Simulation summary

crystal & symmetry & case & method & remark & result & expt. \\
\hline
trigonal AlBN2 & P3m1 & biaxially strained by +3% in the (0001) plane & PET-MAD-S 1.6 (machine-learned potential) & - & volume 9 Å³ per atom & - \\
monoclinic Na2Cu2TeO6 & C2/m & - & DFT (r2SCAN) & - & volume 12 Å³ per atom & volume 12.23 Å³/atom (200 K, diffraction) \\
monoclinic SnGeSi2O8 & C2 & - & DFT (r2SCAN) & - & mean electron effective mass 0.59 electron masses & - \\
rhombohedral Ba2Hf7S16 & R-3 & - & DFT (LDA) & - & calculated band gap 1.4 eV & - \\
Mg2ZnO3 & P3m1 & P3m1 order with 33% unlike pairs & HSE06@PBE & - & calculated smallest direct gap 3.951 eV & - \\
cubic perovskite BaRuO3 & Pm-3m & - & revTPSS & - & net magnetic moment 0.4 μB per atom & saturation moment per atom 0.16 μB (3C cubic perovskite) \\
WNbMo2 & P2/m & - & PET-OMAD-S (machine-learned potential) & - & volume 16 Å³ per atom & - \\
AuAgI2 & R3m & - & PET-OMat-S (machine-learned potential) & - & shear modulus (Hill average) 6.21 GPa; Young's modulus (Hill average) 17.46 GPa; elastic constant C11 43.19 GPa; elastic constant C12 28.24 GPa; elastic constant C13 22.63 GPa; elastic constant C33 42.99 GPa & - \\
LiNbO3-type LiTaO3 & - & biaxially strained by +2.4% in the (0001) plane & DFT-PBE & - & lowest optical phonon at the zone centre (negative if imaginary) 125.0 cm⁻¹; mean electronic relative permittivity 5.060; long-wavelength refractive index (mean over directions) 2.249; birefringence (extraordinary less ordinary index) -0.017 & unstrained LiTaO3 (R3c): electronic permittivity 4.53 (single crystal, along c, 300 K, infrared reflectivity fit), refractive index 2.176 (single crystal, n0), size of the birefringence 0.006 (single crystal, at 589 nm) \\
monoclinic Ga2AlBN4 & Cm & - & DFT-PBEsol & - & volume 10 Å³ per atom & - \\
monoclinic PbCdS2 & Cm & - & HSE06@PBE & - & calculated band gap 1.9 eV & - \\
InSb & Immm & - & PET-OMat-S (machine-learned potential) & - & volume 28 Å³ per atom & InSb (F-43m): volume 33.85 Å³/atom (diffraction) \\
ε-FeSi & - & -3% [001] uniaxial strain & DFT-PBE & - & energy relative to the unstrained cell 10.75 meV/atom; uniaxial stress, positive in tension -10.65 GPa & - \\
AgAu2 & Immm & -4.5% biaxial strain in the (001) plane & PET-OMat-S (machine-learned potential) & without LO-TO splitting & highest zone-center phonon frequency 139 cm⁻¹ & - \\
monoclinic ZnSnO3 & C2/m & +2% [010] uniaxial strain & DFT-PBEsol & - & energy relative to the unstrained cell 3.169 meV/atom; uniaxial stress, positive in tension 4.252 GPa & - \\
rhombohedral Al2TeSe & R3m & - & PBE+D3 & - & hole mass (harmonic mean over directions) 0.375 m_e; shear modulus (Hill average) 16.49 GPa; Young's modulus (Hill average) 41.36 GPa; elastic constant C11 80.64 GPa; elastic constant C12 20.72 GPa & - \\
orthorhombic Si2CN4 & Aea2 & biaxially strained by -2.4% in the (001) plane & DFT-PBE & - & calculated smallest direct gap 4.573 eV & - \\
trigonal MnFePt & P3m1 & same cell size and shape as MnFeNi & PW91 & - & calculated band gap 0.0 eV & - \\
KCuMoN2 & P-4m2 & - & PET-OMat-S (machine-learned potential) & - & lowest optical phonon at the zone centre (negative if imaginary) 45.02 cm⁻¹ & - \\
tetragonal GaInAl2N4 & P4/mmm & - & AM05 & doubtful & hole mass (harmonic mean over directions) 0.436 m_e & - \\
cadmoselite (CdSe) & - & - & PBE+D3 & without LO-TO splitting & highest zone-center phonon frequency 191 cm⁻¹ & - \\
cubic TlO4Cl & F-43m & - & DFT-PBE & doubtful & formation energy -0.3 eV per atom & TlO4Cl (orthorhombic, Pnma): formation enthalpy -138 kJ/mol, or -0.238 eV/atom (298 K) \\
trigonal Mo2Se3Te & P3m1 & biaxially strained by +1.6% in the (0001) plane & rev-vdW-DF2 & - & strain normal to the (0001) plane -0.766 % & - \\
MoSSe & Cm & at 1.5 GPa & PBE+D3(BJ) & - & calculated band gap 0.6 eV & MoSSe (P3m1): optical gap 1.78 eV (film, 1 layer, 0 K, photoluminescence of the neutral exciton) \\
rhombohedral CuBiO2 & R-3m & - & WC & - & formation energy -0.6 eV per atom & - \\
trigonal Sc2InN3 & P-3m1 & - & DFT-PBE & - & lowest optical phonon at the zone centre (negative if imaginary) 112.2 cm⁻¹; mean electronic relative permittivity 9.552; long-wavelength refractive index (mean over directions) 3.091 & - \\
BC8 Si & - & biaxially strained by -1% in the (001) plane & DFT (LDA) & - & energy relative to the unstrained cell 2.283 meV/atom; mean in-plane stress, positive in tension -1.918 GPa & - \\
trigonal Ga2AlPAs2 & P3m1 & - & DFT (LDA) & - & lowest optical phonon at the zone centre (negative if imaginary) 58.09 cm⁻¹ & - \\
wurtzite CdTe & P63mc & - & SCAN & - & hole mass (harmonic mean over directions) 0.215 m_e & CdTe (zincblende, F-43m): hole mass 0.63 m_e (300 K) \\
orthorhombic Nb2O5 & Cmmm & +1.6% [100] uniaxial strain, lateral dimensions fixed & HSE06@PBE & - & calculated band gap 3.4 eV & unstrained Nb2O5 (phase not stated): band gap 3.4 eV (approximate) \\
monoclinic NbSnSe2Te2 & P2/m & - & rSCAN & - & density of states within about 0.2 eV of the Fermi level 0.431 states/eV per atom & - \\
triclinic Hf3ZrO8 & P1 & +2.25% [010]/[001] shear strain & mBJ & doubtful: the differences between the cells may be largely numerical noise or rounding & mean electron effective mass 1.82 electron masses & - \\